First-principles data

PBEsol+DMFT predicts that MnPt5 (space group No. 65) has a calculated bandgap of 0.00 eV. HSE06 hybrid DFT predicts that LaCu2Al (space group R-3m) has a calculated bandgap of 0.00 eV. HISS gives SrY2F8 (space group No. 12) (-1.5% uniaxial strain along [001]) a calculated bandgap of 10.57 eV. OFR2 gives YCuNiGe2 (space group No. 119) a calculated bandgap of 0.00 eV. r2SCAN+D3(BJ) predicts that CrVO4-type gallium orthophosphate has a calculated bandgap of 4.17 eV. Measurements on GaPO4 (P3121) find a band gap of 7.1 eV. HISS gives Zr5TaSi4 (space group No. 83) a calculated bandgap of 0.00 eV. HSE06 hybrid DFT gives W2Nb5 (space group R-3m) (on the lattice of Ta2Nb5) a calculated bandgap of 0.00 eV. HSE06 hybrid DFT predicts that manganese(II) hexafluorotitanate (space group No. 2) has a calculated bandgap of 3.97 eV. rev-vdW-DF2 predicts that PtN2O2 (space group No. 166) (+4.5% biaxial strain in the (0001) plane, other dimensions held) has a calculated bandgap of 1.10 eV. HISS+SOC predicts that Cd2Mg2SeTe3 (space group P3m1) (+3% shear strain between [1-100] and [11-20]) has a calculated bandgap of 2.04 eV. HSE06+D3(BJ) gives CuCl3 (space group C2/m) (-3.6% uniaxial strain along [001]) a calculated bandgap of 1.63 eV. vdW-DF2 gives ordered In0.5Ga0.5P0.5Sb0.5 (space group No. 25) (+3% uniaxial strain along [100]) a calculated bandgap of 0.00 eV. DFT (PBEsol) predicts that CsNaSeF6 (space group No. 149) (+1% biaxial strain in the (0001) plane) has a calculated bandgap of 4.47 eV. HSE06 hybrid DFT predicts that InAlS3 (space group No. 161) (-1.5% uniaxial strain along [0001]) has a calculated bandgap of 2.64 eV. HSE12s gives cobalt phosphosulfide (space group No. 31) a calculated bandgap of 1.38 eV. When CoPS (pyrite-type derivative, tetragonal) is measured, the band gap is 0.4 eV (298 K). HSEsol predicts that V2FePd5 (space group No. 139) has a calculated bandgap of 0.00 eV. HSE03 predicts that BaSr2Ca2Mg (space group No. 119) has a calculated bandgap of 0.00 eV. HSE06 hybrid DFT predicts that ordered CaMg2Te0.5S2.5 (space group No. 12) has a calculated bandgap of 2.51 eV. GW (G0W0 from HSE06) predicts that CsZn2BO3Cl2 (space group No. 155) has a calculated bandgap of 6.88 eV. r2SCAN meta-GGA gives PtNO2F6 (space group No. 65) (at 4.5 GPa) a calculated bandgap of 0.00 eV. r2SCAN meta-GGA predicts that SnCu (space group No. 191) has a calculated bandgap of 0.00 eV. r2SCAN-L gives RaCd2Sb2 (space group P-3m1) (at 4 GPa) a calculated bandgap of 0.33 eV. HSE06 hybrid DFT predicts that CuRhS2 (space group No. 166) has a calculated bandgap of 1.73 eV. HSE06 hybrid DFT gives β-cristobalite silicon dioxide (space group No. 122) (+4.5% biaxial strain in the (100) plane) (remark: doubtful) a calculated bandgap of 6.99 eV. Experimentally, unstrained SiO2 (quartz, P3121) has a band gap of 9.0 eV (approximate).